Simulation summary

We ran Boltzmann equation in r²SCAN on cubic WFeSi [F-43m, #216] and found that its Wigner coherence term as a fraction of the total lattice thermal conductivity at room temperature (r2SCAN, Boltzmann transport) is 0.18 %, its max/min LTC anisotropy at room temperature (DFT-r2SCAN + BTE) is 1.00, its lowest principal lattice thermal conductivity at room temperature from the phonon Boltzmann equation with r2SCAN force constants is 37.99 W/m·K, its mean relative phonon linewidth at room temperature (BTE, r2SCAN) is 0.31 % and its average lattice thermal conductivity at room temperature from the Boltzmann transport equation with r2SCAN is 37.99 W/m·K. We ran Boltzmann equation in r²SCAN+rVV10 on tetragonal Cu2AlBSe4 [I-4, #82] and found that its Wigner coherence term as a fraction of the total lattice thermal conductivity at room temperature (r2SCAN, Boltzmann transport) is 2.25 %, its max/min LTC anisotropy at room temperature (DFT-r2SCAN + BTE) is 1.07, its lowest principal lattice thermal conductivity at room temperature from the phonon Boltzmann equation with r2SCAN force constants is 5.38 W/m·K, its mean relative phonon linewidth at room temperature (BTE, r2SCAN) is 1.70 % and its average lattice thermal conductivity at room temperature from the Boltzmann transport equation with r2SCAN is 5.50 W/m·K. When monoclinic OsSbTe [P2_1/c, #14] is calculated with Boltzmann equation in r²SCAN+rVV10, the Wigner coherence term as a fraction of the total lattice thermal conductivity at room temperature (r2SCAN, Boltzmann transport) is 0.35 %, the max/min LTC anisotropy at room temperature (DFT-r2SCAN + BTE) is 1.15, the lowest principal lattice thermal conductivity at room temperature from the phonon Boltzmann equation with r2SCAN force constants is 20.67 W/m·K, the mean relative phonon linewidth at room temperature (BTE, r2SCAN) is 0.17 % and the average lattice thermal conductivity at room temperature from the Boltzmann transport equation with r2SCAN is 22.19 W/m·K. We ran Boltzmann equation in r²SCAN+rVV10 on half-Heusler TiNiSn [F-43m] and found that its Wigner coherence term as a fraction of the total lattice thermal conductivity at room temperature (r2SCAN, Boltzmann transport) is 0.00 %, its max/min LTC anisotropy at room temperature (DFT-r2SCAN + BTE) is 1.00, its lowest principal lattice thermal conductivity at room temperature from the phonon Boltzmann equation with r2SCAN force constants is 18.60 W/m·K, its mean relative phonon linewidth at room temperature (BTE, r2SCAN) is 0.50 %, its average lattice thermal conductivity at room temperature from the Boltzmann transport equation with r2SCAN is 18.60 W/m·K and its average lattice thermal conductivity at room temperature for a grain size of 20 nm (r2SCAN+rVV10) is 4.42 W/m·K. Experimentally, it has a thermal conductivity of 9.3 W/(m K) (300 K). We ran Boltzmann equation in r²SCAN+rVV10 on SnGeTe2 [R3m] and found that its Wigner coherence term as a fraction of the total lattice thermal conductivity at room temperature (r2SCAN, Boltzmann transport) is 7.72 %, its max/min LTC anisotropy at room temperature (DFT-r2SCAN + BTE) is 1.38, its lowest principal lattice thermal conductivity at room temperature from the phonon Boltzmann equation with r2SCAN force constants is 1.43 W/m·K, its mean relative phonon linewidth at room temperature (BTE, r2SCAN) is 2.83 % and its average lattice thermal conductivity at room temperature from the Boltzmann transport equation with r2SCAN is 1.79 W/m·K. We ran Boltzmann equation in r²SCAN+rVV10 on orthorhombic Ba2CaAs2 [Ibam, #72] and found that its Wigner coherence term as a fraction of the total lattice thermal conductivity at room temperature (r2SCAN, Boltzmann transport) is 9.30 %, its lattice thermal conductivity anisotropy κ_max/κ_min at room temperature (dispersion-corrected r2SCAN) is 1.5, its minimum over directions of the lattice thermal conductivity (LTC) at room temperature using r²SCAN with a dispersion correction is 1.11 W/m·K, its r2SCAN+vdW average phonon linewidth-to-frequency ratio at room temperature is 2.8 % and its average lattice thermal conductivity at room temperature from the Boltzmann transport equation with r2SCAN is 1.40 W/m·K. When β-HfMo2O8 [C2/c, #15] is calculated with Boltzmann equation in r²SCAN, the Wigner coherence term as a fraction of the total lattice thermal conductivity at room temperature (r2SCAN, Boltzmann transport) is 16.62 %, the max/min LTC anisotropy at room temperature (DFT-r2SCAN + BTE) is 1.54, the lowest principal lattice thermal conductivity at room temperature from the phonon Boltzmann equation with r2SCAN force constants is 1.95 W/m·K, the mean relative phonon linewidth at room temperature (BTE, r2SCAN) is 2.56 % and the avg. lattice thermal conductivity (LTC) at room temperature with the r2SCAN meta-GGA is 2.44 W/m·K. We ran Boltzmann equation in r²SCAN+rVV10 on Ge3Te4 [R-3m] and found that its Wigner coherence term as a fraction of the total lattice thermal conductivity at room temperature (r2SCAN, Boltzmann transport) is 9.00 % and its mean relative phonon linewidth at room temperature (BTE, r2SCAN) is 2.60 %. We ran Boltzmann equation in r²SCAN+rVV10 on cubic CoSbS [P2_13, #198] and found that its Wigner coherence term as a fraction of the total lattice thermal conductivity at room temperature (r2SCAN, Boltzmann transport) is 0.46 %, its max/min LTC anisotropy at room temperature (DFT-r2SCAN + BTE) is 1.00, its lowest principal lattice thermal conductivity at room temperature from the phonon Boltzmann equation with r2SCAN force constants is 16.38 W/m·K, its mean relative phonon linewidth at room temperature (BTE, r2SCAN) is 0.33 % and its average lattice thermal conductivity at room temperature from the Boltzmann transport equation with r2SCAN is 16.38 W/m·K. As measured, CoSbS (phase not stated) has a thermal conductivity of 9.6 W/(m K) (298 K). We ran Boltzmann equation in r²SCAN+rVV10 on ZnMnAl4Se8 [P-4] and found that its Wigner coherence term as a fraction of the total lattice thermal conductivity at room temperature (r2SCAN, Boltzmann transport) is 1.29 % and its mean relative phonon linewidth at room temperature (BTE, r2SCAN) is 0.79 %. When monazite-type BiPO4 [P2_1/c, #14] is calculated with Boltzmann equation in r²SCAN, the Wigner coherence term as a fraction of the total lattice thermal conductivity at room temperature (r2SCAN, Boltzmann transport) is 29.31 %, the max/min LTC anisotropy at room temperature (DFT-r2SCAN + BTE) is 1.41, the lowest principal lattice thermal conductivity at room temperature from the phonon Boltzmann equation with r2SCAN force constants is 1.24 W/m·K, the mean fractional phonon linewidth ⟨Γ/ω⟩ at room temperature from r²SCAN is 4.4 % and the avg. lattice thermal conductivity (LTC) at room temperature with the r2SCAN meta-GGA is 1.45 W/m·K. We ran Boltzmann equation in r²SCAN on orthorhombic BaGa2B2O7 [Cmcm, #63] and found that its Wigner coherence term as a fraction of the total lattice thermal conductivity at room temperature (r2SCAN, Boltzmann transport) is 8.00 %, its max/min LTC anisotropy at room temperature (DFT-r2SCAN + BTE) is 1.33, its lowest principal lattice thermal conductivity at room temperature from the phonon Boltzmann equation with r2SCAN force constants is 3.50 W/m·K, its mean fractional phonon linewidth ⟨Γ/ω⟩ at room temperature from r²SCAN is 2.5 % and its average lattice thermal conductivity at room temperature from the Boltzmann transport equation with r2SCAN is 4.10 W/m·K. When monoclinic Na2ZrS3 [C2/m, #12] is calculated with Boltzmann equation in r²SCAN, the Wigner coherence term as a fraction of the total lattice thermal conductivity at room temperature (r2SCAN, Boltzmann transport) is 14.00 %, the max/min LTC anisotropy at room temperature (DFT-r2SCAN + BTE) is 1.66, the lowest principal lattice thermal conductivity at room temperature from the phonon Boltzmann equation with r2SCAN force constants is 1.61 W/m·K, the mean relative phonon linewidth at room temperature (BTE, r2SCAN) is 3.30 % and the avg. lattice thermal conductivity (LTC) at room temperature with the r2SCAN meta-GGA is 2.2 W/m·K. When tetragonal MgCdZn2Te4 [I-42m, #121] is calculated with Boltzmann equation in r²SCAN+rVV10, the Wigner coherence term as a fraction of the total lattice thermal conductivity at room temperature (r2SCAN, Boltzmann transport) is 1.37 %, the lattice thermal conductivity anisotropy κ_max/κ_min at room temperature (dispersion-corrected r2SCAN) is 1.13, the minimum over directions of the lattice thermal conductivity (LTC) at room temperature using r²SCAN with a dispersion correction is 5.77 W/m·K, the r2SCAN+vdW average phonon linewidth-to-frequency ratio at room temperature is 1.2 % and the average lattice thermal conductivity at room temperature from the Boltzmann transport equation with r2SCAN is 6.28 W/m·K. We ran Boltzmann equation in r²SCAN on triclinic Sr3Ga4O9 [P-1, #2] and found that its Wigner coherence term as a fraction of the total lattice thermal conductivity at room temperature (r2SCAN, Boltzmann transport) is 21.33 %, its max/min LTC anisotropy at room temperature (DFT-r2SCAN + BTE) is 1.40, its lowest principal lattice thermal conductivity at room temperature from the phonon Boltzmann equation with r2SCAN force constants is 1.75 W/m·K, its mean relative phonon linewidth at room temperature (BTE, r2SCAN) is 2.65 % and its average lattice thermal conductivity at room temperature from the Boltzmann transport equation with r2SCAN is 2.12 W/m·K. When tetragonal CuIn2AsTe2 [I-4m2, #119] is calculated with Boltzmann equation in r²SCAN+rVV10, the Wigner coherence term as a fraction of the total lattice thermal conductivity at room temperature (r2SCAN, Boltzmann transport) is 0.90 %, the max/min LTC anisotropy at room temperature (DFT-r2SCAN + BTE) is 1.50, the lowest principal lattice thermal conductivity at room temperature from the phonon Boltzmann equation with r2SCAN force constants is 6.48 W/m·K, the mean relative phonon linewidth at room temperature (BTE, r2SCAN) is 1.36 % and the average κ_lat (r2SCAN+vdW, 300 K) is 8.65 W/m·K. We ran Boltzmann equation in r²SCAN on chalcopyrite CdSiAs2 and found that its Wigner coherence term as a fraction of the total lattice thermal conductivity at room temperature (r2SCAN, Boltzmann transport) is 1.52 %, its κL,max/κL,min (r2SCAN, 300 K) is 1.11, its minimum over directions of the r2SCAN lattice thermal conductivity (LTC) at room temperature is 7.14 W/m·K, its mean fractional phonon linewidth ⟨Γ/ω⟩ at room temperature from r²SCAN is 1.0 % and its average lattice thermal conductivity at room temperature from the Boltzmann transport equation with r2SCAN is 7.66 W/m·K. We ran Boltzmann equation in r²SCAN+rVV10 on SiSe [Cmc21] and found that its Wigner coherence term as a fraction of the total lattice thermal conductivity at room temperature (r2SCAN, Boltzmann transport) is 1.00 %, its lattice thermal conductivity anisotropy κ_max/κ_min at room temperature (dispersion-corrected r2SCAN) is 13.57, its lowest principal lattice thermal conductivity at room temperature from the phonon Boltzmann equation with r2SCAN force constants is 1.25 W/m·K, its r2SCAN+vdW average phonon linewidth-to-frequency ratio at room temperature is 1.3 % and its average lattice thermal conductivity at room temperature from the Boltzmann transport equation with r2SCAN is 10.68 W/m·K. When tetragonal HfGeO4 [I4_1/a, #88] is calculated with Boltzmann equation in r²SCAN, the Wigner coherence term as a fraction of the total lattice thermal conductivity at room temperature (r2SCAN, Boltzmann transport) is 3.00 %, the max/min LTC anisotropy at room temperature (DFT-r2SCAN + BTE) is 1.42, the lowest principal lattice thermal conductivity at room temperature from the phonon Boltzmann equation with r2SCAN force constants is 9.72 W/m·K, the mean fractional phonon linewidth ⟨Γ/ω⟩ at room temperature from r²SCAN is 1.1 % and the avg. lattice thermal conductivity (LTC) at room temperature with the r2SCAN meta-GGA is 12.46 W/m·K. When orthorhombic TiGeO4 [Cmmm, #65] is calculated with Boltzmann equation in r²SCAN, the Wigner coherence term as a fraction of the total lattice thermal conductivity at room temperature (r2SCAN, Boltzmann transport) is 2.59 %, the max/min LTC anisotropy at room temperature (DFT-r2SCAN + BTE) is 2.18, the lowest principal lattice thermal conductivity at room temperature from the phonon Boltzmann equation with r2SCAN force constants is 12.61 W/m·K, the mean relative phonon linewidth at room temperature (BTE, r2SCAN) is 2.40 % and the avg. lattice thermal conductivity (LTC) at room temperature with the r2SCAN meta-GGA is 18.78 W/m·K. We ran Boltzmann equation in r²SCAN on rhombohedral Mg4TeSe3 [R3m, #160] and found that its Wigner coherence term as a fraction of the total lattice thermal conductivity at room temperature (r2SCAN, Boltzmann transport) is 1.00 %, its max/min LTC anisotropy at room temperature (DFT-r2SCAN + BTE) is 1.60, its lowest principal lattice thermal conductivity at room temperature from the phonon Boltzmann equation with r2SCAN force constants is 9.12 W/m·K, its mean relative phonon linewidth at room temperature (BTE, r2SCAN) is 0.80 % and its avg. lattice thermal conductivity (LTC) at room temperature with the r2SCAN meta-GGA is 12.8 W/m·K. When triclinic Nb2SiTe4 [P-1, #2] is calculated with Boltzmann equation in r²SCAN+rVV10, the Wigner coherence term as a fraction of the total lattice thermal conductivity at room temperature (r2SCAN, Boltzmann transport) is 0.75 %, the max/min LTC anisotropy at room temperature (DFT-r2SCAN + BTE) is 9.74, the lowest principal lattice thermal conductivity at room temperature from the phonon Boltzmann equation with r2SCAN force constants is 1.91 W/m·K, the mean relative phonon linewidth at room temperature (BTE, r2SCAN) is 0.74 % and the average lattice thermal conductivity at room temperature from the Boltzmann transport equation with r2SCAN is 12.68 W/m·K. When hexagonal MoTe2 [P6_3/mmc, #194] is calculated with Boltzmann equation in r²SCAN+rVV10 (remark: relaxed again to a volume 12% larger than its try's), the Wigner coherence term as a fraction of the total lattice thermal conductivity at room temperature (r2SCAN, Boltzmann transport) is 0.13 %, the max/min LTC anisotropy at room temperature (DFT-r2SCAN + BTE) is 10.80, the minimum over directions of the lattice thermal conductivity (LTC) at room temperature using r²SCAN with a dispersion correction is 2.423 W/m·K, the r2SCAN+vdW average phonon linewidth-to-frequency ratio at room temperature is 0.4 % and the average lattice thermal conductivity at room temperature from the Boltzmann transport equation with r2SCAN is 18.25 W/m·K. In the lab, it shows a thermal conductivity of 19 W/(m K) (single crystal, in the basal plane, 300 K, beam-offset TDTR). We ran Boltzmann equation in r²SCAN+rVV10 on Al4SnSb2Te [I-42m] and found that its Wigner coherence term as a fraction of the total lattice thermal conductivity at room temperature (r2SCAN, Boltzmann transport) is 0.46 %, its max/min LTC anisotropy at room temperature (DFT-r2SCAN + BTE) is 1.15, its lowest principal lattice thermal conductivity at room temperature from the phonon Boltzmann equation with r2SCAN force constants is 24.46 W/m·K, its mean relative phonon linewidth at room temperature (BTE, r2SCAN) is 0.44 % and its average lattice thermal conductivity at room temperature from the Boltzmann transport equation with r2SCAN is 26.94 W/m·K. When monoclinic CuAlTeSe [Cc, #9] is calculated with Boltzmann equation in r²SCAN, the Wigner coherence term as a fraction of the total lattice thermal conductivity at room temperature (r2SCAN, Boltzmann transport) is 1.27 %, the max/min LTC anisotropy at room temperature (DFT-r2SCAN + BTE) is 1.17, the lowest principal lattice thermal conductivity at room temperature from the phonon Boltzmann equation with r2SCAN force constants is 6.10 W/m·K, the mean relative phonon linewidth at room temperature (BTE, r2SCAN) is 1.55 % and the avg. lattice thermal conductivity (LTC) at room temperature with the r2SCAN meta-GGA is 6.57 W/m·K. We ran Boltzmann equation in r²SCAN on orthorhombic LaZn3As3 [Pnma, #62] and found that its Wigner coherence term as a fraction of the total lattice thermal conductivity at room temperature (r2SCAN, Boltzmann transport) is 12.65 %, its max/min LTC anisotropy at room temperature (DFT-r2SCAN + BTE) is 2.29, its lowest principal lattice thermal conductivity at room temperature from the phonon Boltzmann equation with r2SCAN force constants is 1.21 W/m·K, its mean relative phonon linewidth at room temperature (BTE, r2SCAN) is 2.73 % and its average lattice thermal conductivity at room temperature from the Boltzmann transport equation with r2SCAN is 1.85 W/m·K. We ran Boltzmann equation in r²SCAN on triclinic K3Ge3N5 [P-1, #2] and found that its Wigner coherence term as a fraction of the total lattice thermal conductivity at room temperature (r2SCAN, Boltzmann transport) is 8.93 %, its max/min LTC anisotropy at room temperature (DFT-r2SCAN + BTE) is 1.28, its minimum over directions of the r2SCAN lattice thermal conductivity (LTC) at room temperature is 3.39 W/m·K, its mean relative phonon linewidth at room temperature (BTE, r2SCAN) is 1.71 % and its average lattice thermal conductivity at room temperature from the Boltzmann transport equation with r2SCAN is 3.93 W/m·K. When rhombohedral CdGa4Sb4Se [R3m, #160] is calculated with Boltzmann equation in r²SCAN+rVV10, the Wigner coherence term as a fraction of the total lattice thermal conductivity at room temperature (r2SCAN, Boltzmann transport) is 0.80 %, the max/min LTC anisotropy at room temperature (DFT-r2SCAN + BTE) is 1.66, the lowest principal lattice thermal conductivity at room temperature from the phonon Boltzmann equation with r2SCAN force constants is 7.74 W/m·K, the mean relative phonon linewidth at room temperature (BTE, r2SCAN) is 0.92 % and the average κ_lat (r2SCAN+vdW, 300 K) is 11.13 W/m·K. We ran Boltzmann equation in r²SCAN+rVV10 on monoclinic AgZnInTe3 [Cm, #8] and found that its Wigner coherence term as a fraction of the total lattice thermal conductivity at room temperature (r2SCAN, Boltzmann transport) is 2.86 %, its max/min LTC anisotropy at room temperature (DFT-r2SCAN + BTE) is 1.25, its lowest principal lattice thermal conductivity at room temperature from the phonon Boltzmann equation with r2SCAN force constants is 2.16 W/m·K, its mean relative phonon linewidth at room temperature (BTE, r2SCAN) is 2.89 % and its average κ_lat (r2SCAN+vdW, 300 K) is 2.4 W/m·K. When monoclinic BiScO4 [P2/c, #13] is calculated with Boltzmann equation in r²SCAN, the Wigner coherence term as a fraction of the total lattice thermal conductivity at room temperature (r2SCAN, Boltzmann transport) is 2.51 %, the max/min LTC anisotropy at room temperature (DFT-r2SCAN + BTE) is 1.23, the lowest principal lattice thermal conductivity at room temperature from the phonon Boltzmann equation with r2SCAN force constants is 10.09 W/m·K, the mean fractional phonon linewidth ⟨Γ/ω⟩ at room temperature from r²SCAN is 1.3 % and the avg. lattice thermal conductivity (LTC) at room temperature with the r2SCAN meta-GGA is 11.36 W/m·K. We ran Boltzmann equation in r²SCAN on orthorhombic NaAl5Ti2O12 [Pbam, #55] and found that its Wigner coherence term as a fraction of the total lattice thermal conductivity at room temperature (r2SCAN, Boltzmann transport) is 10.00 %, its max/min LTC anisotropy at room temperature (DFT-r2SCAN + BTE) is 4.12, its lowest principal lattice thermal conductivity at room temperature from the phonon Boltzmann equation with r2SCAN force constants is 4.13 W/m·K, its mean fractional phonon linewidth ⟨Γ/ω⟩ at room temperature from r²SCAN is 1.7 % and its avg. lattice thermal conductivity (LTC) at room temperature with the r2SCAN meta-GGA is 8.59 W/m·K. When orthorhombic Y2BeO4 [Pnma, #62] is calculated with Boltzmann equation in r²SCAN, the Wigner coherence term as a fraction of the total lattice thermal conductivity at room temperature (r2SCAN, Boltzmann transport) is 12.60 %, the max/min LTC anisotropy at room temperature (DFT-r2SCAN + BTE) is 1.75, the lowest principal lattice thermal conductivity at room temperature from the phonon Boltzmann equation with r2SCAN force constants is 3.10 W/m·K, the mean fractional phonon linewidth ⟨Γ/ω⟩ at room temperature from r²SCAN is 4.0 % and the average lattice thermal conductivity at room temperature from the Boltzmann transport equation with r2SCAN is 4.15 W/m·K.